Simulation summary

Within TM, hexagonal MgAuB4 (P6/mmm, hexagonal) (m/n superlattice, m = 2, n = 2) is found to have an E_f of 0.24 eV per atom.

Ta2Mo3W3 (Pmmm) (1 + 1 superlattice) was studied in PET-OMAD-S (machine-learned potential), where its E_f equals -0.09 eV per atom.

When PtCu3 (Pm-3m) is measured, the formation enthalpy is -43.2 kJ/mol. tetragonal PtCu3 (I4/mmm, tetragonal) was studied in BLYP (remark: doubtful: it includes the strain energy of another functional's geometry), where its E_f equals -0.11 eV per atom.

Within MACE-MPA-0 (machine-learned potential), NbCo2Ga (Fm-3m) is found to have an E_f of -0.31 eV per atom.

monoclinic MgPb2SnS4 (C2/m, monoclinic) was studied in r²SCAN, where its E_f equals -0.81 eV per atom.

cubic TiRhNi4 (F-43m, cubic) was studied in GGA-PBEsol, where its E_f equals -0.30 eV per atom.

Within r²SCAN, monoclinic Pt2Cu3Au3 (P2/c, monoclinic) (m/n superlattice, m = 2, n = 2) is found to have an E_f of -0.07 eV per atom.

Within PET-MAD-S 1.6 (machine-learned potential), ZnSnGePBi (P1) is found to have an E_f of 0.10 eV per atom.

TiPd2 (I4/mmm) was studied in vdW-DF-cx (remark: doubtful: it includes the strain energy of another functional's geometry), where its E_f equals -0.66 eV per atom.

monoclinic Ni2GaSnAl (P2/c, monoclinic) (m/n superlattice, m = 2, n = 2) was studied in HSE, where its E_f equals -0.43 eV per atom.

Within PET-OMat-S (machine-learned potential), NiAs-type IrSn (P63/mmc) is found to have an E_f of -0.23 eV per atom.

Within optB88-vdW, SrAgBi (P63mc) (remark: doubtful: it includes the strain energy of another functional's geometry) is found to have an E_f of -0.66 eV per atom.

Within SevenNet-0 (machine-learned potential), SrZrAs2 (P63/mmc) is found to have an E_f of -1.14 eV per atom.

Within PET-OMat-S (machine-learned potential), orthorhombic ZnSiSbAs (I2_12_12_1, orthorhombic) (m/n superlattice, m = 1, n = 1) is found to have an E_f of -0.05 eV per atom.

Within r²SCAN, MnPtNi6 (P4/mmm) (2 + 2 superlattice) is found to have an E_f of -0.15 eV per atom.

triclinic Pb2Si5Ge5 (P-1, triclinic) (m/n superlattice, m = 2, n = 2) was studied in r²SCAN, where its E_f equals 0.17 eV per atom.